Task: estimate the HSE06 result for the trigonal Sr₂CdO₃(10-10) surface (space group #164) (slab thickness = 9.2 Å).
Answer: computed smallest direct gap 2.742 eV

Task: estimate the HSE06 result for the monoclinic magnesium pyrovanadate(110) surface (space group #12) (slab thickness = 10.1 Å).
Answer: computed smallest direct gap 4.635 eV

Task: estimate the HISS+SOC result for the trigonal LaAlWO₆(11-20) surface (space group #149) (slab thickness = 7.6 Å).
Answer: computed smallest direct gap 4.995 eV

Task: estimate the r²SCAN result for the (010) surface of Sc3AsTe3 (space group P21/m) (3.9 Å film).
Answer: computed smallest direct gap 1.195 eV

Q: What does HSE06 give for Cu2HgGeSTe3 (space group Cm) (remark: doubtful)?
A: The computed smallest direct gap is 0.479 eV.

Q: What does HISS give for a two-dimensional (2D) nanosheet of monoclinic Hf₂TiSe₄Te₂ (space group #12) (2L) (remark: doubtful)?
A: The computed smallest direct gap is 0.311 eV.

Q: What does r²SCAN+rVV10 give for the cubic cadmium monoxide(111) surface (space group #223) (slab thickness = 3.6 Å)?
A: The computed smallest direct gap is 2.110 eV.
Experiment gives bulk CdO (Fm-3m) a smallest direct gap of 2.2 eV.

Task: estimate the HSEsol result for the orthorhombic SnGe₂(001) surface (space group #74) (6.0 Å layer with hydrogen surface passivation).
Answer: computed smallest direct gap 1.365 eV

Q: What does HISS+SOC give for the (10-11) surface of Li6UO6 (space group R-3m) (10.3 Å film)?
A: The computed smallest direct gap is 4.787 eV.

Q: What does GW (G0W0@r²SCAN) give for the tetragonal silver metaborate(110) surface (space group #122) (slab thickness = 11.5 Å)?
A: The computed smallest direct gap is 3.640 eV.

Q: What does HSE06 give for the tetragonal Mg₂AgAlS₄(100) surface (space group #121) (slab thickness = 5.7 Å)?
A: The computed smallest direct gap is 2.654 eV.

Q: What does HSE06 give for the tetragonal ScZrTaO₆(100) surface (space group #102) (slab thickness = 7.2 Å)?
A: The computed smallest direct gap is 5.159 eV.

Q: What does HSE06 give for the rhombohedral Na₄BaAs₂(11-20) surface (space group #166) (slab thickness = 12.5 Å)?
A: The computed smallest direct gap is 0.921 eV.

Q: What does r²SCAN+D3(BJ)-ATM give for the cubic magnesium dioxide(110) surface (space group #205) (slab thickness = 3.4 Å)?
A: The computed smallest direct gap is 3.702 eV.
As measured, MgO2 (Pa-3) has an optical gap of 4.41 eV (nanostructure, UV-Vis absorption).

Task: estimate the r²SCAN+D3(BJ) result for a two-dimensional (2D) nanosheet of trigonal LaH₂I (space group #164) (2L).
Answer: computed smallest direct gap 2.997 eV

Q: What does HSE06 give for the tetragonal tristrontium aluminate(101) surface (space group #139) (slab thickness = 7.4 Å)?
A: The computed smallest direct gap is 4.417 eV.
Measurements on bulk Sr3Al2O6 (Pa-3) find a band gap of 6.3 eV.

Q: What does HSEsol give for tetragonal calcium dichloride?
A: The computed smallest direct gap is 6.697 eV.
As measured, CaCl2 (Pnnm) has a band gap of 10.5 eV (single crystal, XPS and quantum yield).

Q: What does HSE06 give for the (110) surface of K2LiGaAs2 (space group Cmce) (14.4 Å film)?
A: The computed smallest direct gap is 1.573 eV.

Q: What does r²SCAN+D3(BJ) give for a two-dimensional (2D) nanosheet of monoclinic HfSn₄S₉Se (space group #8) (1L nanosheet)?
A: The computed smallest direct gap is 1.356 eV.

Task: estimate the HISS+SOC result for monoclinic Sr₂Bi₂O₂Te₃ (space group #12).
Answer: computed smallest direct gap 0.940 eV and hole effective mass (harmonic mean over directions) 0.282 m0

Task: estimate the LDA result for orthorhombic ordered Ga₀.₅Al₀.₅As₀.₅Sb₀.₅ (space group #25).
Answer: computed smallest direct gap 0.334 eV

Task: estimate the HSE12 result for the orthorhombic ordered Cd₀.₅Zn₀.₅O(110) surface (space group #36) (slab thickness = 9.1 Å) (remark: doubtful: the cells may differ in a second way, such as a distortion that only some of them made, so their differences needn't come from the stated change).
Answer: computed smallest direct gap 2.251 eV

Task: estimate the r²SCAN result for the (11-20) surface of B4PAs2Sb (space group R3m) (8.5 Å film) (remark: doubtful).
Answer: computed smallest direct gap 0.732 eV

Task: estimate the HISS result for hexagonal FrYO₂ (space group #194).
Answer: computed smallest direct gap 4.977 eV

Q: What does HSE12 give for the triclinic ScSeS(100) surface (space group #2) (slab thickness = 11.2 Å)?
A: The computed smallest direct gap is 1.889 eV.

Q: What does LDA give for monoclinic Ba₂Sn₃O₈ (space group #12)?
A: The computed smallest direct gap is 2.733 eV.

Q: What does r²SCAN+D3(BJ) give for a two-dimensional (2D) nanosheet of triclinic GaS₂ (space group #2) (1L nanosheet)?
A: The computed smallest direct gap is 1.671 eV.

Task: estimate the HSE06 result for the (010) surface of Ag2SnTiS4 (space group Pmn21) (13.1 Å film).
Answer: computed smallest direct gap 1.911 eV

Q: What does r²SCAN give for the orthorhombic ordered Cd₀.₂Zn₀.₈Se₀.₈Te₀.₂(100) surface (space group #44) (slab thickness = 8.2 Å)?
A: The computed smallest direct gap is 2.014 eV.

Task: estimate the HSE06 result for BaCaCdAsBi (space group Cmc21).
Answer: computed smallest direct gap 0.812 eV

Task: estimate the HISS+SOC result for the monoclinic Ba₄Bi₂S(001) surface (space group #12) (slab thickness = 8.4 Å).
Answer: computed smallest direct gap 0.963 eV

Q: What does HSE06 give for the trigonal Pb₃Se₂Te(11-20) surface (space group #164) (slab thickness = 4.4 Å)?
A: The computed smallest direct gap is 2.128 eV.